At the PBE level, L12 Ga3Sc [Pm-3m] (remark: doubtful) shows an avg. Fermi velocity vF of 6.424 10⁵ m/s.
According to GW (G0W0@PBE), B2NP [P3m1] (ε = +2.4% along [1-100], all other strain components zero) has a theoretical energy band gap of 1.18 eV.
At the PBE level, BGaP3Sb [P3m1] shows a DOS near EF (about ±0.2 eV) of 0.295 states/eV per atom.
According to PBEsol, C2SiZr [P6_3mc] has an average volume per atom of 13.1 Å³/atom.
According to PBEsol, ordered Sn0.5Ge0.5 [F-43m] has an average volume per atom of 28.5 Å³/atom.
At the HSE06@PBE level, cubic Li3Bi [Fm-3m] shows a theoretical Eg (direct) of 1.723 eV.
According to r2SCAN, F6NaSb [Fm-3m] (at p = 3 GPa) (remark: doubtful) has a ΔV/V0 of -7.657 %.
At the PET-OMat-S (machine-learned potential) level, fluorite-type PtGa2 [Fm-3m] (+3.38% shear strain between [110] and [001]) (remark: without LO-TO splitting) shows an ω_max(Γ) of 152 cm-1.
According to rev-vdW-DF2, fcc Cu has a theoretical energy band gap of 0.00 eV. Experimentally, Cu (Fm-3m) has a band gap of 0 eV (a metal, no gap).
According to LDA, Mo [Im-3m] (at 5 GPa) has a DOS near EF (about ±0.2 eV) of 0.625 states/eV per atom, an avg. Fermi velocity vF of 8.208 10⁵ m/s, a free-carrier plasma energy averaged over all directions of 9.268 eV and a product of resistivity and electron mean free path, averaged over directions of 5.507 10⁻¹⁶ Ω m². In the lab, Mo (Im-3m) shows a product of resistivity and mean free path of 7.7 10⁻¹⁶ Ω m² (film, 295 K, by Fuchs' model, Fuchs-Sondheimer fit of resistivity against thickness). In the lab, Mo (Im-3m) at ambient pressure shows a plasma energy of 7.5 eV.
At the LDA level, TlBiSe2 [R-3m] shows an average volume per atom of 27.6 Å³/atom.
At the PBEsol level, BInSb2 [P-4m2] (remark: without LO-TO splitting) shows an ω_max(Γ) of 490 cm-1.
According to PBEsol, InRbTe2 [I4/mcm] has a crystal density of 5.350 g/cm³, an average distance from each atom to its closest neighbor of 3.039 Å, an a-axis lattice constant of 8.770 Å, a cell parameter along the c axis of 7.353 Å and a ⟨d⟩ from the Rb site to its 10 NNs of 3.718 Å.
According to PBEsol, CdGeN2 [R-3m] has a lowest q = 0 optical phonon frequency ν_opt (minus sign if imaginary) of 81.53 cm-1, an isotropic average of the lattice thermal conductivity tensor at 300 K of 7.545 W m-1 K-1, a κL (⊥ c, 300 K) of 8.920 W m-1 K-1, a lattice contribution to the c-axis thermal conductivity at 300 K of 4.796 W m-1 K-1 and an average lattice thermal conductivity of the isotopically pure crystal at 300 K of 7.697 W m-1 K-1.
According to PET-OMat-S (machine-learned potential), rock-salt CaSe [Fm-3m] (+2% biaxial strain in the (001) plane, other dimensions held) has a total energy per atom referenced to zero strain of 7.679 meV/atom and a mean in-plane stress σ∥ (positive = tensile) of 2.204 GPa.
According to PBEsol, AlCoCuTi [P4mm] has a crystal density of 6.474 g/cm³, an average distance from each atom to its closest neighbor of 2.495 Å, an a-axis lattice constant of 2.805 Å, a cell parameter along the c axis of 6.431 Å and a ⟨d⟩ from the Cu site to its 14 NNs of 2.759 Å.
At the PBEsol level, Li4HCl3 [Pm-3m] shows a one-third of the trace of the high-frequency dielectric tensor of 3.244, an orientationally averaged refractive index in the long-wavelength limit of 1.801 and a birefringence Δn (ne − no) of 0.000.
According to PBE, alpha-Zr [P6_3/mmc] has an elastic constant C13 of 65.86 GPa, an elastic constant C33 of 165.1 GPa, an elastic constant C44 of 25.63 GPa, a Poisson's ratio (Hill) of 0.342, a polycrystalline longitudinal sound velocity of 4.616 km s⁻¹ and a vt (polycrystal) of 2.262 km s⁻¹. When Zr (P63/mmc) is measured, the C13 is 65.88 GPa (hcp, single crystal, 298 K), the C33 is 164.8 GPa (single crystal, ultrasonic), the C44 is 32 GPa (hcp, single crystal, 298 K), the Poisson's ratio is 0.35 (α (hcp), 298 K), the longitudinal speed of sound is 4650 m/s (hexagonal, 298 K) and the transverse speed of sound is 2.25 km/s (polycrystal, 293 K).
At the LAK level, NaCl-type SeZn shows an average volume per atom of 19.8 Å³/atom. Experiment gives SeZn (F-43m) a volume of 22.76 Å³/atom (diffraction).
According to PET-OMat-S (machine-learned potential), NiRu [P-3m1] has an average volume per atom of 12.5 Å³/atom.
At the r2SCAN level, C3HfTi2 [I4/mmm] shows a K0 of 249 GPa.
At the PET-OMAD-S (machine-learned potential) level, Hf [Fm-3m] shows a VRH shear modulus G of 29.96 GPa, a Young's modulus E in the Hill approximation of 82.40 GPa, an elastic constant C11 of 124.7 GPa, an elastic constant C12 of 102.7 GPa, an elastic constant C44 of 56.90 GPa and a Poisson's ratio (Hill) of 0.375. As measured, Hf (P63/mmc) has a shear modulus of 54.7 GPa (298 K, ultrasonic interferometry). As measured, Hf (hcp, P63/mmc) has a Young's modulus of 138 GPa (294 K) and a Poisson's ratio of 0.289.
According to r2SCAN, hexagonal B2Re has a DOS near EF (about ±0.2 eV) of 0.198 states/eV per atom.
At the r2SCAN level, Cu3Au-type Cu3Pt (+0.75% equibiaxial strain in (111)) (remark: without LO-TO splitting) shows an ω_max(Γ) of 231 cm-1.
At the PBEsol level, CsCl-type AuMg shows a K0 of 94 GPa.
At the PBEsol level, rock-salt CaTe shows an average volume per atom of 31.2 Å³/atom. Experimentally, it has a volume of 31.93 Å³/atom (diffraction).
At the r2SCAN level, IrO2 [P4_2/mnm] shows an average volume per atom of 10.6 Å³/atom. When IrO2 (P42/mnm) is measured, the volume is 10.68 Å³/atom (diffraction).
At the PBEsol level, N2SrZn2 [P-3m1] shows a K0 of 122 GPa.
According to r2SCAN, fcc La [Fm-3m] has an elastic constant C44 of 14.56 GPa, a Poisson's ratio (Hill) of 0.299, a polycrystalline longitudinal sound velocity of 2.405 km s⁻¹, a vt (polycrystal) of 1.286 km s⁻¹ and a Debye temperature (elastic) of 128.5 K. When La (Fm-3m) is measured, the C44 is 18 GPa (fcc, single crystal, 298 K, metastable fcc phase), the Poisson's ratio is 0.28 (fcc, polycrystal, derived from measured elastic moduli) and the Debye temperature is 142 K (β, low temperature limit). When La (α, P63/mmc) is measured, the longitudinal speed of sound is 2770 m/s and the transverse speed of sound is 1540 m/s, or 1.54 km/s.
At the PET-OMat-S (machine-learned potential) level, rock-salt LaSe [Fm-3m] (+1.5% equibiaxial strain in (001)) shows a lowest q = 0 optical phonon frequency ν_opt (minus sign if imaginary) of 161.2 cm-1.
At the PBE level, rock-salt FLi shows a polycrystalline longitudinal sound velocity of 7.111 km s⁻¹, a vt (polycrystal) of 4.269 km s⁻¹ and a Debye temperature (elastic) of 691.8 K. In the lab, it shows a longitudinal speed of sound of 7.323 km/s (isotropic speed), a transverse speed of sound of 4.31 km/s and a Debye temperature of 730 K (calorimetric, near 0 K, from T^3 law).
According to PBEsol, ordered Sn0.625Si0.375 [P-43m] has a VRH shear modulus G of 31.51 GPa, a Young's modulus E in the Hill approximation of 79.34 GPa, a max. Γ phonon freq. (computed cell) of 325.4 cm-1, an enthalpy of mixing ΔH_mix with respect to pure Fd-3m tin and Fd-3m silicon of 132.2 meV/atom, a Poisson's ratio (Hill) of 0.259 and an empirically predicted hardness HV of 4.759 GPa.